Ti5Te4 in I4/m / MACE-MPA-0 (machine-learned potential) / average volume per atom 21.8 A^3/atom [experiment: volume 21.65 Å³/atom (diffraction)]
zinc-blende GaP in F-43m / HSE06 / theoretical band-gap energy 2.29 eV [experiment: band gap 2.26 eV (300 K)]
Cr2Te3 in P-31c / LDA (remark: doubtful: it includes the strain energy of another functional's geometry) / formation energy from the elements -0.04 eV/atom
Zr10CrSb5 in I422, +1% strain applied along the [110] axis / PET-OMAD-S (machine-learned potential) / strain energy 1.041 meV atom⁻¹ / uniaxial stress (+ tensile, − compressive) 1.553 GPa
La2PbSnO6 in R-3 / r2SCAN+rVV10 / directionally averaged hole effective mass (harmonic mean) 1.674 m₀
BiSbSeTe2 in R3m / PET-MAD-S 1.6+D3(BJ) (machine-learned potential) / formation energy from the elements -0.29 eV/atom
WMo3Se8 in P-6m2, under uniaxial strain of +1% in the [1-100] direction, other dimensions fixed / PBE+D3(BJ) / lowest zone-centre optic mode frequency (negative when imaginary) 18.94 1/cm / average high-frequency dielectric constant 14.00
SiGe in P-3m1 / PBE0@PBE / theoretical E_g^dir 1.565 eV
Ga2Bi2Te3 in R-3m / PBE+D3(BJ) / formation energy from the elements -0.14 eV/atom
TaMoCo6 in P-6m2 / PET-OMat-S (machine-learned potential) / average volume per atom 11.7 A^3/atom
orthorhombic Ba2LaCu3O7, under biaxial strain of +1.6% in the (001) plane, other dimensions fixed / PBEsol / strain energy 6.415 meV atom⁻¹ / mean biaxial stress (tension positive) 4.917 GPa
BaGdBr5 in C2/c / PBE+U / magnetic moment per atom 1.00 μB per atom